Simulation summary

hexagonal CsRbNaP (P6<sub>3</sub>mc, no. 186) by DFT (r2SCAN) => electron effective mass 0.19 electron masses
MgPbSnS3 (P3m1) by DFT (r2SCAN) => formation energy -0.85 eV per atom
CaF2 (Fm-3m), -2% uniaxial strain along [110] by DFT (r2SCAN) => lowest optical phonon at the zone centre (negative if imaginary) 252.6 cm⁻¹, mean electronic relative permittivity 2.197, long-wavelength refractive index (mean over directions) 1.482; vs experiment: unstrained CaF2 (Fm-3m): refractive index = 1.43 (typical value); unstrained CaF2 (fluorite, Fm-3m): electronic permittivity = 2.05 (300 K, FT-IR reflectivity and transmittance with Lorentz fit)
cubic TiPd<sub>2</sub>In (Fm-3m, no. 225) by DFT (PBEsol) => volume 16.1 Å³ per atom
Mg2PbHgTe4 (P3m1) by SevenNet-0+D3(BJ) (machine-learned potential) (remark: without LO-TO splitting) => highest zone-center phonon 250 cm⁻¹
CrAlH6 (R-3, rhombohedral) by DFT (r2SCAN) => hole mass (harmonic mean over directions) 0.663 m_e, largest spin moment on one atom 2.358 μB
trigonal K<sub>3</sub>F<sub>2</sub>Cl (P-3m1, no. 164) by DFT (r2SCAN) => hole mass (harmonic mean over directions) 2.113 m_e
tI16-B<sub>2</sub>CO, at 10 GPa by DFT (r2SCAN) => volume 6.2 Å³ per atom
Cd3Zn3Se2Te4 (Cm) by MACE-MPA-0 (machine-learned potential) => formation energy -0.52 eV per atom
trigonal GeGaAsTe (P3m1, no. 156) by DFT (LDA) (remark: doubtful: it relaxed to a cell whose proportions differ from the given one's by over 8%) => formation energy -0.12 eV per atom
LiIn2SbTe2 (I-4m2) by hybrid DFT (HSE06) => calculated smallest direct gap 1.114 eV
LaAsTe (P4/nmm) by DFT (r2SCAN) => lowest optical phonon at the zone centre (negative if imaginary) -147.2 cm⁻¹
Sc4AsP2Bi (P2/m) by SCAN+rVV10 => density of states within about 0.4 eV of the Fermi level 0.182 states/eV per atom
tetragonal Zr<sub>3</sub>Sc<sub>3</sub>Ru<sub>2</sub>Rh<sub>4</sub> (I4/mmm, no. 139) by DFT (PBEsol) => lowest optical phonon at the zone centre (negative if imaginary) 89.37 cm⁻¹
Zr2CoNi (P21/m), -1% biaxial strain in the (001) plane by DFT (r2SCAN) => longest distance from Co to its first shell of neighbours 2.794 Å, strain normal to the (001) plane 1.415 %
TiSnS3Te (P3m1) by r2SCAN+D3(BJ) (remark: without LO-TO splitting) => highest zone-center phonon 345 cm⁻¹